Calculated properties

* Ca6N2BiSb in Fm-3m: PET-OMAD-S+D3(BJ) (machine-learned potential) formation enthalpy -1.28 eV per atom
* Ta2TiGe2Si4 in C222: SevenNet-l3i5 (machine-learned potential) formation enthalpy -0.43 eV per atom
* CoNiSi4 in P4/mmm: DFT (PBE) (remark: doubtful: it includes the strain energy of another functional's geometry) formation enthalpy -0.39 eV per atom
* Ge3Sb2S3Te3 in Cm: DFT (PBEsol) formation enthalpy -0.12 eV per atom
* BaSrF4 in Pmn21: PET-MAD-S 1.6 (machine-learned potential) formation enthalpy -4.21 eV per atom
* I-Cu2WS4 in I-42m, 2D slab, 1 layer: DFT (PBE) (remark: doubtful: it includes the strain energy of another functional's geometry) formation enthalpy -0.47 eV per atom
* ScIn3O6 in R3: DFT (PBE) (remark: doubtful: it includes the strain energy of another functional's geometry) formation enthalpy -2.01 eV per atom
* YScN2 in P4/mmm: DFT (PBE) formation enthalpy -1.74 eV per atom
* Al3NP2 in Pm: TPSS (remark: doubtful: it includes the strain energy of another functional's geometry) formation enthalpy -0.72 eV per atom
* GaInO3 in R32: AM05 (remark: doubtful: it includes the strain energy of another functional's geometry) formation enthalpy -1.67 eV per atom
* 1T-PtSe2 in P-3m1: PBE+D3(BJ) formation enthalpy -0.38 eV per atom
* As2Se3 in C2/m: DFT-LDA (remark: doubtful: it includes the strain energy of another functional's geometry) formation enthalpy -0.12 eV per atom; vs measured: As2Se3 (P21/c): formation enthalpy -86.11 kJ/mol (powder, 298.15 K, fluorine combustion calorimetry)
* Ge2Si3 in C2/m: DFT (PBE) (remark: doubtful: it includes the strain energy of another functional's geometry) formation enthalpy 0.02 eV per atom
* In4Br3Cl in Cm: revTPSS (remark: doubtful: it includes the strain energy of another functional's geometry) formation enthalpy -0.69 eV per atom
* Sn3SSe5 in R3: PBE+D3(BJ) formation enthalpy -0.40 eV per atom
* WMoO6 in Imma: DFT (PBEsol) formation enthalpy -2.10 eV per atom
* RuOs3GeSn3 in P1: DFT (PBEsol) formation enthalpy 0.25 eV per atom
* In3Al3As5P in Cm: r2SCAN+D3(BJ) (remark: doubtful: it includes the strain energy of another functional's geometry) formation enthalpy -0.48 eV per atom
* scheelite CaWO4: optB86b-vdW (remark: doubtful: it includes the strain energy of another functional's geometry) formation enthalpy -2.83 eV per atom; vs measured: formation enthalpy -392.5 kcal/mol (298 K)
* TaVN2 in P-6: DFT (PBEsol) formation enthalpy -1.29 eV per atom
* WGeSi in I4mm: DFT (PBE) formation enthalpy -0.10 eV per atom
* Al3Ga3As2P4 in Cm: DFT (PBEsol) formation enthalpy -0.44 eV per atom
* Bi2BrI3Cl2, sheet: DFT (PBEsol) formation enthalpy -0.81 eV per atom
* Fe6SnGe2Si3 in P3m1: DFT (PBEsol) formation enthalpy -0.28 eV per atom
* MgSiO3 in Ibam: DFT (PBEsol) formation enthalpy -2.82 eV per atom; vs measured: MgSiO3 (enstatite, Pbca): formation enthalpy -1546.8 kJ/mol, or -3.2063 eV/atom (298 K)
* NbWSe2Te2 in P-6m2: r2SCAN+rVV10 (remark: doubtful: it includes the strain energy of another functional's geometry) formation enthalpy -0.52 eV per atom
* InGaNSb in P3m1: PET-OMat-S (machine-learned potential) formation enthalpy 0.12 eV per atom
* InTe in I4/mcm: revTPSS (remark: doubtful: it includes the strain energy of another functional's geometry) formation enthalpy -0.28 eV per atom; vs measured: formation enthalpy -17.2 kcal/mol (298 K)
* FeNiSi in Cmcm: PET-OMat-S (machine-learned potential) (remark: not the ground state) formation enthalpy -0.29 eV per atom
* cubic ZnIn2S4 in Fd-3m: PBEsol+D3 formation enthalpy -0.76 eV per atom
* Si5C3Sn2 in Cm: AM05 (remark: doubtful: it includes the strain energy of another functional's geometry) formation enthalpy 0.28 eV per atom
* HfSe3, 2D slab: DFT (PBE) formation enthalpy -1.05 eV per atom